{"formula": "NiAs-type PtSn", "sg": "P63/mmc", "case": "-1% uniaxial strain along [1-100]", "lab value": "unstrained PtSn (B8_1, P63/mmc): band gap = 0 eV (a metal, no gap)", "xc": "DFT-PBEsol", "computed energy band gap [eV]": 0.00}
{"formula": "CrTiHfN3 (chromium titanium hafnium nitride)", "sg": "P3m1", "xc": "RPBE", "remark": "doubtful: it includes the strain energy of another functional's geometry", "ΔH_f [eV per atom]": -1.10}
{"formula": "MgCl2 (magnesium chloride)", "sg": "P42/mnm", "lab value": "MgCl2 (R-3m): band gap = 9.2 eV", "xc": "PW91", "computed lowest direct band-gap energy E_dir [eV]": 4.343}
{"formula": "Pb2ZrTiO6", "sg": "I4/m", "case": "-1.2% biaxial strain in the (001) plane", "xc": "DFT-PBEsol", "lattice strain Δd/d_0 of the (001) planes [%]": 0.977}
{"formula": "CuAu-ordered GaP0.5As0.5", "sg": "P-4m2", "case": "+1% uniaxial strain along [001], other dimensions held", "xc": "DFT-PBE", "strain energy E_s [meV/atom]": 0.733, "uniaxial stress (+ tensile, − compressive) [GPa]": 1.108}
{"formula": "NbAg7", "sg": "Im-3m", "xc": "LDA (VWN)", "density of states within about 0.2 eV of the Fermi energy [states/eV per atom]": 1.643}
{"formula": "GaAlO3 (gallium aluminum oxide)", "sg": "R32", "case": "-3.6% biaxial strain in the (11-20) plane", "lab value": "GaAlO3 (alloy, R-3c): band gap = 6.45 eV (film, XPS energy-loss onset)", "xc": "DFT (LDA)", "computed energy band gap [eV]": 4.22}
{"formula": "NaLiTa2O6 (sodium lithium tantalum oxide)", "sg": "R3", "xc": "DFT-PBE", "ΔH_f [eV per atom]": -2.65}
{"formula": "SnSi6Ge7", "sg": "R3", "case": "+1.6% biaxial strain in the (0001) plane, other dimensions held", "xc": "GFN1-xTB (tight binding)", "remark": "doubtful: the result may have an error that comes from the set-up or the analysis", "hole effective mass m_h* harmonically averaged over directions [m_e]": 0.196}
{"formula": "Heusler MnNi2Ge", "sg": "Fm-3m", "case": "at 2.5 GPa", "xc": "DFT (LDA)", "density of states within about 0.2 eV of the Fermi energy [states/eV per atom]": 0.672, "mean Fermi speed [10⁵ m/s]": 3.857, "near-E_F spin polarization [%]": -25.78, "highest spin moment of any atom [μB]": 3.064}
{"formula": "WPtS4", "sg": "P2/m", "case": "at 6 GPa", "xc": "TPSS", "volume [Å3/atom]": 17.4}
{"formula": "CdZn3Se3Te", "sg": "Cm", "case": "-3.6% uniaxial strain along [010], other dimensions held", "xc": "DFT-r2SCAN", "computed energy band gap [eV]": 0.77}
{"formula": "PbSrNb2O6 (lead strontium niobium oxide)", "sg": "P4/mmm", "case": "+1.2% biaxial strain in the (001) plane", "xc": "DFT-r2SCAN", "density of states within about 0.2 eV of the Fermi energy [states/eV per atom]": 0.311, "strain energy E_s [meV/atom]": 4.154, "average of the two in-plane principal stresses (tension taken as positive) [GPa]": 4.252}
{"formula": "PbGeO3", "sg": "R32", "xc": "DFT-PBE", "lowest zone-center optical phonon frequency (negative if imaginary) [cm^-1]": -48.44}
{"formula": "Mg2CdHg3O6 (magnesium cadmium mercury oxide)", "sg": "R3", "case": "+2% biaxial strain in the (0001) plane", "xc": "DFT-PBEsol", "strain energy E_s [meV/atom]": 3.504, "average of the two in-plane principal stresses (tension taken as positive) [GPa]": 1.823}
{"formula": "α-BaSnP2O8", "case": "-4.5% uniaxial strain along [010]", "xc": "DFT-r2SCAN", "CBM effective mass [m_e]": 0.62}